Simulation summary

1. magnesium germanium nitride [R3m], (11-20) surface plane, film 8.0 angstroms in thickness: DFT-PBE calculated smallest direct gap 0.699 eV; vs expt.: MgGeN2 (Pna21): band gap 4.28 eV (film, optical transmittance)
2. Ti2Sn3S10 (titanium tin sulfide) [C2/m], atomically thin sheet, thickness of 2 layers: PBE+D3(BJ) calculated smallest direct gap 0.829 eV
3. YBiI6 (yttrium bismuth iodide) [R3], atomically thin sheet, thickness of 2 layers: HSE06@PBE calculated smallest direct gap 3.862 eV
4. ordered GaP0.8As0.2 [Imm2], (100) surface plane, film 3.9 angstroms in thickness: HSE06@PBE calculated smallest direct gap 2.538 eV; vs expt.: GaP0.8As0.2 (alloy, F-43m): smallest direct gap 2.44 eV (polycrystal, 1e+17 carriers per cm³, 300 K, electroreflectance)
5. tetragonal zirconium dioxide, (100) surface plane, film 5.4 angstroms in thickness: DFT-r2SCAN calculated smallest direct gap 3.042 eV; vs expt.: ZrO2 (tetragonal, P42/nmc): smallest direct gap 5.87 eV (film, nanostructure, 5 nm layers in Al2O3 nanolaminate, Al2O3 absorption subtracted, optical transmission and reflection)
6. Bi5SbSeTe8 [Cm]: rev-vdW-DF2 (remark: doubtful: the gap is so narrow that the bands may be crossed or inverted) calculated smallest direct gap 0.062 eV
7. ordered GeS0.25Se0.25Te0.5 [Cm], (010) surface plane, film 6.0 angstroms in thickness: HSE06@PBE calculated smallest direct gap 1.244 eV
8. wurtzite cadmium telluride [P63mc], (10-10) surface plane, film 11.9 angstroms in thickness: PBE0@PBE calculated smallest direct gap 2.591 eV; vs expt.: CdTe (P63mc): band gap 1.47 eV (film, UV-Vis absorption)
9. α-LiFeO2-type lithium indium oxide, (110) surface plane, film 6.1 angstroms in thickness: HSE06@PBE calculated smallest direct gap 3.116 eV
10. MgZnO2, (001) film, about 9 Å thick ({100} on the underlying cubic axes): GLLB-SC calculated smallest direct gap 4.246 eV
11. tungsten disulfide [P63/mmc], atomically thin sheet, thickness of 3 layers: DFT (LDA) calculated smallest direct gap 1.917 eV; vs expt.: bulk WS2 (P63/mmc): smallest direct gap 1.98 eV (300 K, A exciton transition energy, exciton binding not added)
12. SnGeSi4 [Imm2], (010) surface plane, 12.0 Å layer with hydrogen surface passivation: HSE06@PBE calculated smallest direct gap 1.043 eV
13. 2H-tungsten ditelluride [P63/mmc], atomically thin sheet, thickness of 2 layers: HSE06@PBE calculated smallest direct gap 1.588 eV
14. BiSbS3 [Cm], atomically thin sheet, 1L nanosheet: HSE06@PBE calculated smallest direct gap 2.042 eV
15. ZrSSe [C2/m], atomically thin sheet, 1L nanosheet: GLLB-SC calculated smallest direct gap 1.782 eV
16. CdI2-type magnesium bromide, atomically thin sheet, thickness of 4 layers: DFT-HSE06 calculated smallest direct gap 5.790 eV; vs expt.: bulk MgBr2 (P-3m1): band gap 8.2 eV
17. InBP2 [R3m], (11-20) surface plane, film 9.1 angstroms in thickness: DFT-PBEsol calculated smallest direct gap 0.512 eV
18. α-quartz silica [P3221], (0001) surface plane, film 9.1 angstroms in thickness: HSE06@PBE calculated smallest direct gap 5.682 eV; vs expt.: bulk SiO2 (P42/mnm): optical gap 8.75 eV (single crystal, 290 K, optical absorption threshold)
19. zinc-blende indium phosphide: HSE06@PBE calculated smallest direct gap 1.074 eV; vs expt.: band gap 1.34 eV (zinc blende, 300 K)
20. ordered LiTa0.5Nb0.5N2 [C2/m]: PBE0@PBE calculated smallest direct gap 2.779 eV
21. TiPtSi (titanium platinum silicide) [F-43m], (110) surface plane, film 8.3 angstroms in thickness: HSEsol calculated smallest direct gap 0.536 eV
22. Hf2SSe3 [P-3m1], sheet, 1 layer: vdW-DF-cx calculated smallest direct gap 0.740 eV; vs expt.: bulk Hf2SSe3 (alloy, P-3m1): band gap 1.35 eV (300 K, optical absorption edge)
23. wurtzite magnesium oxide [P63mc]: DFT-HSE06 calculated smallest direct gap 5.082 eV; vs expt.: MgO (Fm-3m): band gap 7.8 eV
24. magnesium metasilicate, (100)-oriented film, ≈12-Å-thick layer, indices in the ordered crystal's lattice basis: HSEsol calculated smallest direct gap 6.485 eV